Simulation summary

formula & symmetry & case & functional & result & experiment \\
\hline
AlSc2Ga2N5 & R-3m & - & PBEsol & volume 9.9 Å³ per atom & - \\
Co3Ga2Ge & Cmmm & - & PBEsol & lowest optical phonon at the zone centre (negative if imaginary) 97.01 cm⁻¹ & - \\
FeSi2 & Fm-3m & +0.5% biaxial strain in the (111) plane & r2SCAN-L & volume 12.9 Å³ per atom & unstrained FeSi2 (P4/mmm): volume 12.47 Å³/atom (diffraction) \\
Sr2MgSb2 & Cmc21 & - & r2SCAN & theoretical band gap 1.27 eV & - \\
zinc-blende CdSe & F-43m & under biaxial strain of -3% in the (110) plane, other dimensions fixed & HSE06 & theoretical smallest direct gap 1.561 eV; energy relative to the unstrained cell 19.77 meV/atom; mean in-plane stress, positive in tension -3.849 GPa & unstrained CdSe (sphalerite, F-43m): band gap 1.7 eV (300 K, direct) \\
Mg6SeTe5 & R3 & (10-10) in-plane biaxial strain of +1% & HSE06 & theoretical band gap 3.05 eV & - \\
MgZnO2 & P4/nmm & at 3 GPa & PBEsol & lowest optical phonon at the zone centre (negative if imaginary) 123.8 cm⁻¹; mean lattice thermal conductivity at 300 K 15.83 W/(m K); lattice thermal conductivity across the c axis at 300 K 17.66 W/(m K); lattice thermal conductivity along the c axis at 300 K 12.16 W/(m K); mean lattice thermal conductivity at 300 K with a single isotope of each element 16.16 W/(m K) & - \\
Ta2TiSi2C5 & P3m1 & (11-20) in-plane biaxial strain of -1.5% & HSE06 & density of states within about 0.2 eV of the Fermi level 0.155 states/eV per atom; energy relative to the unstrained cell 6.988 meV/atom; mean in-plane stress, positive in tension -6.142 GPa & - \\